## SrHI3O9 (P2_1/c)
optB88-vdW results
unit-cell parameter a: 7.078 Å
length of lattice vector b: 15.975 Å
c: 7.350 Å
beta: 93.29 deg

## mercuric sulfate (Pmn2_1)
DFT-PBEsol results
unit-cell parameter a: 6.571 Å
length of lattice vector b: 4.819 Å
c: 4.869 Å
experimental value: a = 6.572, b = 4.778, c = 4.812 Å (diffraction, on the paper's own axes)

## magnesium tetraboride (Pnma)
vdW-DF3-opt2 results
unit-cell parameter a: 5.475 Å
length of lattice vector b: 4.388 Å
c: 7.383 Å
experimental value: a = 5.464, b = 4.428, c = 7.472 Å (diffraction, on the paper's own axes)

## spinel iron chromium sulfide
optB88-vdW results
unit-cell parameter a: 9.896 Å
experimental value: a = 9.989 Å (180 K, high-resolution synchrotron powder diffraction)

## sulvanite Cu3NbS4 (P-43m)
OFR2 results
unit-cell parameter a: 5.437 Å
experimental value: a = 5.501 Å (powder XRD)

## YCrO4 (I41/amd)
HSEsol results
unit-cell parameter a: 7.048 Å
c: 6.169 Å
experimental value: a = 7.089, c = 6.281 Å (zircon, 300 K, powder XRD)

## Tl3AsSe3 (R3m)
vdW-DF3-opt2 results
unit-cell parameter a: 9.922 Å
c: 7.119 Å
experimental value: a = 9.87, c = 7.094 Å (single crystal)

## CuMnO2 (C2/m)
DFT-PBEsol results
unit-cell parameter a: 5.515 Å
length of lattice vector b: 2.840 Å
c: 5.859 Å
beta: 103.76 deg
experimental value: a = 5.592, b = 2.883, c = 5.892 Å (on the paper's own axes)